Simulation summary

DFT-PBE gives γ-Ge3N4 (Fd-3m) an elastic constant C33 of 347 GPa, an elastic constant C44 of 213 GPa and an elastic constant C66 of 213 GPa.
vdW-DF3-opt2 predicts that Bi12SiO20 (I23) has an elastic constant C33 of 128 GPa, an elastic constant C44 of 26.6 GPa and an elastic constant C66 of 26.6 GPa. Measurements on it find a C44 of 24.7 GPa (cubic, single crystal, 298 K).
rev-vdW-DF2 predicts that Be3Mn4Si3O12S (P-43n) has an elastic constant C33 of 158 GPa, an elastic constant C44 of 51.0 GPa and an elastic constant C66 of 51.0 GPa.
rev-vdW-DF2 predicts that PrRu4P12 (Im-3) has an elastic constant C33 of 302 GPa, an elastic constant C44 of 103 GPa and an elastic constant C66 of 103 GPa.
RPBE predicts that zircon-type ZrSiO4 has an elastic constant C33 of 421 GPa, an elastic constant C44 of 94.7 GPa and an elastic constant C66 of 47.0 GPa. Experimentally, ZrSiO4 (I41/amd) has a C33 of 489.3 GPa (zircon, single crystal, 298 K, nonmetamict), a C44 of 113.3 GPa (zircon) and a C66 of 48.5 GPa (zircon, single crystal, set iii of three).
DFT-PBE predicts that spinel ZnGa2O4 (Fd-3m) has an elastic constant C33 of 234 GPa, an elastic constant C44 of 106 GPa and an elastic constant C66 of 106 GPa.
vdW-DF3-opt2 gives β-Ga2O3 an elastic constant C33 of 316 GPa, an elastic constant C44 of 49.8 GPa and an elastic constant C66 of 90.1 GPa.
DFT (LDA) predicts that CsCl-type TiFe has an elastic constant C33 of 442 GPa, an elastic constant C44 of 75.3 GPa and an elastic constant C66 of 75.3 GPa. When TiFe (Pm-3m) is measured, the C44 is 74.9 GPa (B2 (CsCl type), ultrasonic resonance and velocity).